Simulation summary

orthorhombic AlFe2LaO6(100) slab [Imm2, orthorhombic], film thickness 11.1 Å by HSE03 (remark: doubtful: it includes the strain energy of another functional's geometry) → specific surface energy 1.05 J m⁻²
triclinic Ca5Sr4Ba4 [P-1, triclinic], neutral Ca on the Ba site (Ca_{Ba}), supercell of 26 atoms by r2SCAN → N(E) within ~0.4 eV of EF 1.345 states/eV per atom
tetragonal Rh2CeGe2 [I4/mmm, tetragonal] by LDA (remark: doubtful) → net magnetic moment μ 0.11 Bohr magnetons per atom
InBiSb2Te6, substitutional As impurity at the Te site (As_{Te}) (next to 1 In and 2 Sb) in a sheet, substituted fraction x = 1/12 by r2SCAN → unit-cell edge length a 4.250 Å, cell length b 7.459 Å, z_max − z_min of the atomic positions 7.440 Å, avg. dopant–NN distance (3 neighbors) 2.721 Å, change in the in-plane area per atom -1.467 %
tetragonal Rh4Sc [I4/m, tetragonal] by r2SCAN → unit-cell edge length a 6.119 Å, c lattice constant 3.922 Å, crystallographic density Dx 10.32 g/cc, mean nearest-neighbour (NN) spacing 2.654 Å, minimum atomic pair distance r_min 2.638 Å
trigonal Bi5Au3Sb [P31m, trigonal] by PBEsol (remark: without LO-TO splitting) → ω_max(Γ) 141 1/cm
rhombohedral SnB2TiO6 [R-3, rhombohedral], substitutional Zr impurity at the Ti site (Zr_{Ti}), substituted fraction x = 1/4 by PET-OMat-S (machine-learned potential) (remark: doubtful: the cells may differ in a second way, such as a distortion that only some of them made, so their differences needn't come from the stated change) → energy of substitution -1.21 eV
BiTaO4 [P-1], Ir substituting for Ta (site 1 of 2), 1 in 4 by PBEsol (remark: doubtful: the moment doesn't fit the electron count, so bands are partly filled on this k-mesh) → total magnetization of the cell 1.836 Bohr magnetons, maximum spin magnetic moment on a single atom 0.702 Bohr magnetons
tetragonal VTi2Ge2 [P4/mbm, tetragonal], neutral Ge on the vanadium site (Ge_{V}), supercell of 30 atoms by r²SCAN+D3(BJ)-ATM+SOC → N(E) within ~0.4 eV of EF 0.543 states/eV per atom
orthorhombic InGeI3(110) slab [Cmcm, orthorhombic], film thickness 4.1 Å by HSE06 → vertical distance between the film's topmost and bottommost nuclei 3.061 Å
Ag2Au6InSb [C2] by optB86b-vdW (remark: doubtful: it includes the strain energy of another functional's geometry) → formation enthalpy -0.05 eV atom⁻¹
trigonal Al3BN2P2(11-20) slab [P3m1, trigonal], film thickness 6.6 Å by HSE06 → ionisation energy 5.65 eV
tetragonal AgAuPdSc [I-4m2, tetragonal], neutral Ag on the Sc site (Ag_{Sc}), supercell of 32 atoms by PBEsol → N(E) within ~0.4 eV of EF 0.392 states/eV per atom
orthorhombic Ta2SbO7F [Cmmm, orthorhombic] by SevenNet-0+D3(BJ) (machine-learned potential) → arithmetic mean of the Voigt and Reuss shear moduli 109.1 GPa, modulus of elasticity (Hill average) 280.2 GPa, maximum phonon frequency at Γ (simulation cell) 828.5 1/cm, Voigt-Reuss-Hill Poisson ratio ν_VRH 0.284, polycrystalline P-wave velocity 6.923 km/s, speed of sound (shear waves, polycrystal) 3.801 km/s
monoclinic In3Y2LaSe6 [C2/m, monoclinic] by optPBE-vdW → harmonic mean of the directional hole effective masses 0.264 m0, energy relative to the composition-weighted average of YInSe2 and LaInSe2 in their R-3m forms 3.628 meV atom⁻¹
monoclinic SnIn2(100) slab [C2/m, monoclinic], film thickness 10.0 Å by PBEsol → specific surface energy 0.48 J m⁻²
hexagonal Ti2NSb(11-20) slab [P6_3/mmc, hexagonal], film thickness 8.0 Å by r²SCAN+SOC (remark: doubtful: it includes the strain energy of another functional's geometry) → specific surface energy 1.36 J m⁻²
orthorhombic InYO3, substitutional Ga impurity at the In site (Ga_{In}), dopant: Ga, 25% by AM05 → calculated largest Eg near the Fermi energy 2.947 eV, calculated energy gap between occupied and unoccupied states 2.947 eV; vs measured: undoped InYO3 (P63cm): band gap = 3.8 eV (powder, diffuse reflectance edge)
orthorhombic ZrCa2O4(100) slab [Pbam, orthorhombic], film thickness 8.5 Å by HSE06 → calculated band gap 3.53 eV
cubic SnTiBa2O6 [Fm-3m, cubic], neutral Ba vacancy defect (Vac_{Ba}), supercell of 30 atoms by SCAN → maximum spin magnetic moment on a single atom 0.141 Bohr magnetons
tetragonal InBa3Se4Cl [I4/mcm, tetragonal], neutral interstitial In (In_{i}), vs. pure elements, 36 atoms/cell by BLYP (remark: doubtful: it includes the strain energy of another functional's geometry) → defect formation enthalpy ΔHf 3.19 eV
rhombohedral PbMgS2(11-20) slab [R-3m, rhombohedral], film thickness 5.8 Å by HSE06 → ionisation energy 4.64 eV
ScAlO3 perovskite [Pnma], Li substituting for Al, 1 in 8 by AK13 → total magnetization of the cell 1.975 Bohr magnetons, maximum spin magnetic moment on a single atom 0.246 Bohr magnetons
trigonal SrSi2 [P-3m1, trigonal] by PBEsol → bulk modulus 59 GPa; vs measured: SrSi2 (SrSi2 type, P4332): bulk modulus = 50.3 GPa
A15 IrV3, substitutional Pb impurity at the vanadium site (Pb_{V}), substituted fraction x = 1/24 by r2SCAN → energy of substitution 2.86 eV
clinocervantite (SbO2), (001)-oriented surface, film thickness 3.9 Å by r2SCAN (remark: doubtful: it includes the strain energy of another functional's geometry) → specific surface energy 1.06 J m⁻²
VMo2 [I4/mmm] by BEEF-vdW → N(E) within ~0.4 eV of EF 0.605 states/eV per atom
orthorhombic Al9WNbTa [Fmm2, orthorhombic], substitutional Cd impurity at the Al site (Cd_{Al}) (next to 8 Al, 2 Nb, 1 Ta and 1 W), substituted fraction x = 1/27 by PET-OMAD-S (machine-learned potential) → energy of substitution 0.96 eV
orthorhombic In2SiSTe2 [Fmm2, orthorhombic] by PBEsol → volume 27.4 Å3/atom
tetragonal BiGaIn6 [P4/mmm, tetragonal], substitutional Pb impurity at the In site (Pb_{In}) (next to 4 Ga and 8 In), substituted fraction x = 1/24 by LDA → N(E) within ~0.4 eV of EF 0.481 states/eV per atom
V3B3C [Cmcm] by optB88-vdW (remark: doubtful: it includes the strain energy of another functional's geometry) → formation enthalpy -0.72 eV atom⁻¹
RuWTa4, (110)-cut slab, approx. thickness 9 Å, Fe instead of the outermost Ru by PBEsol → mean nearest-neighbour (NN) spacing 2.629 Å, z_max − z_min of the atomic positions 6.678 Å, nearest-neighbour separation between a substitutional atom and the host film 2.441 Å